- tetragonal BTO, cell parameters taken from PbTiO3: PBE+U ε∞ (isotropic average) 5.470, mean long-wavelength refractive index 2.339, birefringence Δn (ne − no) -0.125 [experiment: unstrained BaTiO3 (P4mm): refractive index 2.365 (at 546 nm), size of the birefringence 0.07 (single crystal); unstrained BaTiO3 (tetragonal perovskite, P4mm): electronic permittivity 5.3 (single crystal, ellipsometry)]
- In6As5Sb (space group Pm), +3% shear strain between [010] and [100]: PET-MAD-S 1.6 (machine-learned potential) energy difference ΔE with respect to the unstrained lattice 2.122 meV/atom, shearing stress 0.783 GPa
- ordered W0.75Mo0.25O3 (space group P4mm), biaxially strained by +0.8% in the (001) plane: PET-OMat-S (machine-learned potential) energy difference ΔE with respect to the unstrained lattice 2.537 meV/atom, average in-plane stress (σxx + σyy)/2 (tensile > 0) 3.584 GPa
- W6BaO18 (space group P6mm), biaxially strained by -1.5% in the (0001) plane: PET-MAD-S 1.6 (machine-learned potential) energy difference ΔE with respect to the unstrained lattice 8.867 meV/atom, average in-plane stress (σxx + σyy)/2 (tensile > 0) -6.847 GPa
- TaPb2FeO6 (space group Fm-3m), uniaxially strained by -1% along [001]: PBE (remark: not the ground state) largest on-site spin moment 3.918 μB, energy difference ΔE with respect to the unstrained lattice 21.47 meV/atom, tension-positive uniaxial stress -5.012 GPa [experiment: unstrained TaPb2FeO6 (alloy, R3m): ordered moment 3.08 μB (for Fe, 10 K, neutron powder diffraction)]
- zirconium dibromide, sheet: GLLB-SC (remark: doubtful) conduction-band effective mass 0.72 m_0
- SnSSe (space group P3m1): PBE+D3(BJ) V/N 24 Å3/atom
- ordered PbS0.6Te0.4 (space group I-4m2): PBE computed bandgap energy 0.6 eV
- PbSrBa2O (space group P4/mmm), biaxially strained by +3.6% in the (001) plane: HSE06 computed bandgap energy 0.0 eV
- Cd5PbSeTe5 (space group P3m1): PBE directional harmonic mean hole mass ⟨1/mh*⟩⁻¹ 0.320 m_0
- Ge2SbGaTe5 (space group P3m1), biaxially strained by +0.75% in the (0001) plane: LDA V/N 27 Å3/atom
- AuYO2 (space group P63/mmc), biaxially strained by -1.5% in the (0001) plane: PBE energy difference ΔE with respect to the unstrained lattice 4.350 meV/atom, average in-plane stress (σxx + σyy)/2 (tensile > 0) -2.618 GPa